Calculated properties

Sr$_2$OTe (No. 129), at 2 GPa by MS2 => calculated E$_{gap}$ 2.15 eV
C$_6$H$_8$Cl$_2$N$_2$Ni (No. 13), at 3 GPa by rVV10 => atomic volume 9.7 Å^3/atom
magnesium titanium chloride (MgTiCl$_6$) (No. 148) by DFT (PBEsol) => atomic volume 21.9 Å^3/atom
iridium indium sulfide (IrInS$_4$) (No. 10) by DFT (r2SCAN) => volumetric mass density 6.182 g/cm^3, average nearest-neighbor distance ⟨d$_{NN}$⟩ 2.327 Å, lattice constant a 4.520 Å, cell parameter along the b axis 3.645 Å, c-axis length 7.187 Å, β (conventional cell) 99.09 °
tin copper oxide (Sn$_3$CuO$_4$) (No. 38) by DFT-LDA => average DOS within approximately ±0.2 eV of the Fermi level 0.231 states/eV per atom
intermetallic FeCo$_4$Cu$_3$ (No. 47) by r²SCAN-L => average DOS within approximately ±0.2 eV of the Fermi level 0.725 states/eV per atom, spin polarization ratio near the Fermi energy -56.26 %, largest local magnetic moment (spin contribution) 2.715 μB
molybdenum zirconium titanium oxide (MoZrTi$_2$O$_8$) (No. 89), at 3 GPa by hybrid DFT (HSE06) => calculated E$_{gap}$ 1.78 eV
AuBiO2 (C2/m) by DFT (PBEsol) (remark: doubtful) => directional harmonic mean hole mass ⟨1/m$_h$*⟩⁻¹ 1.440 mₑ
intermetallic Au$_3$CuInBi (No. 156) by M06-SX => calculated E$_{gap}$ 0.00 eV
strontium copper oxide (SrCu$_7$O$_{12}$) (No. 204) by MACE-MPA-0 (machine-learned potential) => longitudinal acoustic velocity (polycrystalline average) 6.159 km s⁻¹, polycrystalline transverse sound velocity 3.023 km s⁻¹, elastic Debye temperature θ$_D$ 467.4 K
intermetallic SrAuGa$_6$ (No. 123) by MACE-MPA-0 (machine-learned potential) => softest optical mode frequency at q = 0 (negative if unstable) 48.88 cm⁻¹
UAsTe (No. 129), +4.5% biaxial strain parallel to (001) by DFT (PBEsol) => lattice constant a 4.255 Å, c-axis length 8.214 Å, volumetric mass density 9.839 g/cm^3, average nearest-neighbor distance ⟨d$_{NN}$⟩ 3.015 Å, minimum distance from As to its nearest neighbors 2.943 Å, maximum first-shell bond length around arsenic 3.009 Å [experimental value: unstrained UAsTe (UGeTe type, I4/mmm): density 9.836 g/cm³ (X-ray diffraction); unstrained UAsTe (P4/nmm): a = 4.167, c = 8.764 Å (diffraction)]
intermetallic V$_6$WMo (No. 123) by SevenNet-l3i5 (machine-learned potential) => c$_{44}$ 19.45 GPa, isotropic Poisson ratio (VRH) 0.439, longitudinal acoustic velocity (polycrystalline average) 5.388 km s⁻¹, polycrystalline transverse sound velocity 1.777 km s⁻¹, elastic Debye temperature θ$_D$ 249.6 K
intermetallic Fe$_3$Pt$_4$Cu (No. 123) by SevenNet-l3i5 (machine-learned potential) => G$_{VRH}$ 50.01 GPa, E$_{Hill}$ 139.4 GPa, c$_{11}$ 325.0 GPa, c$_{12}$ 136.3 GPa, c$_{13}$ 184.8 GPa, c$_{33}$ 310.1 GPa
W2Ta3Ni (P4/mmm) by hybrid DFT (HSE06) => formation energy per atom 0.14 eV per atom
C$_5$H$_8$Cl$_8$V$_2$O$_5$ (No. 14), using the C$_5$H$_8$Cl$_8$Nb$_2$O$_5$ cell parameters by r²SCAN+D3(BJ) => bulk elastic modulus 3 GPa